AlAg (R3̄m) by PBEsol => V/N 16.2 A^3/atom
barium (Fm3̄m) by WC => V/N 50.1 A^3/atom [expt.: Ba (Im-3m): volume 63.44 Å³/atom (300 K, diffraction)]
TaRuNiAl (P4mm) by PBEsol => second-order elastic constant C13 196.7 GPa, second-order elastic constant C33 252.8 GPa, second-order elastic constant C44 92.51 GPa, intraband plasma frequency ωp (isotropic average) 4.742 eV, bare in-plane plasma frequency ωp,ab 4.784 eV, Drude ħω_p (c-axis component) 4.657 eV
NaTl-type LiCd (Fd-3m) by PET-OMAD-S (machine-learned potential) => V/N 18.0 A^3/atom
rock-salt BaTe (Fm-3m), -1% biaxial strain in the (110) plane by LDA => V/N 40.1 A^3/atom [expt.: unstrained BaTe (Fm-3m): volume 42.62 Å³/atom (diffraction)]
delafossite copper gallium oxide, (0001) biaxial strain, ε = +2.4% by PET-OMat-S (machine-learned potential) => V/N 11.8 A^3/atom [expt.: unstrained CuGaO2 (R-3m): volume 11.32 Å³/atom (diffraction)]
wurtzite zinc oxide, -1% strain applied along the [0001] axis by PET-OMAD-S+D3(BJ) (machine-learned potential) => energy difference ΔE with respect to the unstrained lattice 0.540 meV per atom, uniaxial stress (+ tensile, − compressive) -1.450 GPa
cubic aluminum antimonide, +1.8% [001]/[110] shear strain by mBJ (remark: doubtful) => electron effective mass m* 0.33 mₑ [expt.: unstrained AlSb (F-43m): electron mass 0.3 m_e (mean value)]
TaHfC2 (P4/mmm), on the lattice of TaNbC2 by LDA => B0 384 GPa
TiMoGe (P3m1) by PBE => DOS within ~0.2 eV of EF 0.719 states/eV per atom, mean magnitude of the group velocity on the Fermi surface 2.481 10⁵ m/s
Na4H3Cl (Pm-3m) by PBEsol => reciprocal of the direction-averaged inverse hole effective mass 1.299 mₑ, isotropic shear modulus μ (Hill approximation) 17.44 GPa, modulus of elasticity (Hill average) 42.20 GPa, largest normal-mode wavenumber at the simulation cell's Brillouin-zone center 661.2 cm^-1, mixing energy relative to NaCl and NaH in the Fm3̄m structure 67.09 meV per atom, Poisson's ratio νH in the Hill approximation 0.210
L10 PdZn (P4/mmm) by PBEsol => (ρλ)_ab 14.67 10⁻¹⁶ Ω m², c-axis resistivity–mean free path product 7.212 10⁻¹⁶ Ω m²
rhombohedral barium titanate (R3m), -3% strain applied along the [0001] axis by PBE (remark: doubtful: the result may have an error that comes from the set-up or the analysis) => electron effective mass m* 1.28 mₑ [expt.: BaTiO3 (P4mm): electron mass 6.5 m_e (n-type)]
rock-salt titanium nitride, uniaxially strained by +2.4% along [111], zero transverse strain by PBEsol => (ρλ)_ab 5.926 10⁻¹⁶ Ω m², c-axis resistivity–mean free path product 6.339 10⁻¹⁶ Ω m², energy difference ΔE with respect to the unstrained lattice 8.427 meV per atom, uniaxial stress (+ tensile, − compressive) 11.95 GPa
ScGaN₂ (R3̄m), (0001) biaxial strain, ε = +1% by HSEsol => computed lowest direct band-gap energy E_dir 4.104 eV
zinc-blende ZnSe, (110) biaxial strain, ε = +1% by PBEsol => vL (polycrystal) 4.349 km s⁻¹, speed of sound (shear waves, polycrystal) 2.324 km s⁻¹, θD^el 273.4 K [expt.: unstrained ZnSe (F-43m): longitudinal speed of sound 4.27 km/s (298 K), transverse speed of sound 2.46 km/s, Debye temperature 275 K (low-temperature limit)]